DFT results

Q: What does PBE give for ordered CsAuBr₂.₅I₀.₅ (space group Fmm2, No. 42)?
A: The theoretical smallest direct gap is 0.616 eV.

Q: What does HSE06@PBE give for ordered W₀.₅Mo₀.₅SSe (space group Pm, No. 6) (biaxially strained by +3% in the (001) plane, cell otherwise fixed)?
A: The theoretical smallest direct gap is 1.296 eV.
In experiments on W0.5Mo0.5SSe (alloy, P63/mmc), the optical gap is 1.74 eV (nanostructure, UV-Vis absorbance).

Q: What does HSE03 give for trigonal GST-147?
A: The theoretical smallest direct gap is 0.408 eV.

Q: What does GW (G0W0@PBE) give for potassium aluminum molybdate (space group P3̄m1, No. 164)?
A: The theoretical smallest direct gap is 6.526 eV.

Task: estimate the HSE06@PBE result for the bismuth gallium oxide BiGaO₃ (space group R3c, No. 161).
Answer: theoretical smallest direct gap 4.611 eV

Q: What does HSE06@PBE give for ordered Mg₀.₂₅Cd₀.₅Zn₀.₂₅S (space group P3m1, No. 156)?
A: The theoretical smallest direct gap is 2.454 eV.

Task: estimate the LDA result for the scandium titanium tantalum oxide ScTiTaO₆ (space group P4₂nm, No. 102).
Answer: theoretical smallest direct gap 2.322 eV

Q: What does PBE0 give for SnSi4C5 (space group I-4m2) (+0.75% biaxial strain in the (001) plane)?
A: The theoretical smallest direct gap is 2.817 eV.

Q: What does r2SCAN give for GaVC2 (space group P63mc)?
A: The theoretical smallest direct gap is 0.940 eV.

Task: estimate the PBEsol result for the zinc lead selenide ZnPb₄Se₅ (space group I4̄m2, No. 119).
Answer: theoretical smallest direct gap 0.520 eV

Q: What does LDA (VWN) give for LiCuS (space group P63/mmc) (+3% biaxial strain in the (0001) plane, other dimensions held)?
A: The theoretical smallest direct gap is 0.463 eV.

Q: What does HSE06@PBE give for ordered Ge₁.₅Sn₁.₅N₄ (space group R3̄m, No. 166) (+2% equibiaxial strain in (112̄0))?
A: The theoretical smallest direct gap is 1.335 eV.

Q: What does WC give for Pb₃SeTe₂ (space group P3̄m1, No. 164)?
A: The theoretical smallest direct gap is 0.574 eV.

Q: What does PBE0@PBE give for ordered NaCl₀.₅Br₀.₅ (space group R3̄m, No. 166)?
A: The theoretical smallest direct gap is 6.090 eV.

Q: What does PBE give for a 2D sheet of SbInSe₂Te (cell parameters taken from SbGaSe₂Te)?
A: The theoretical smallest direct gap is 1.201 eV.

Q: What does LDA+U+SOC give for FeTeS (space group Pmn2₁, No. 31) (strained +6.75% in shear between [001] and [100])?
A: The theoretical smallest direct gap is 0.532 eV.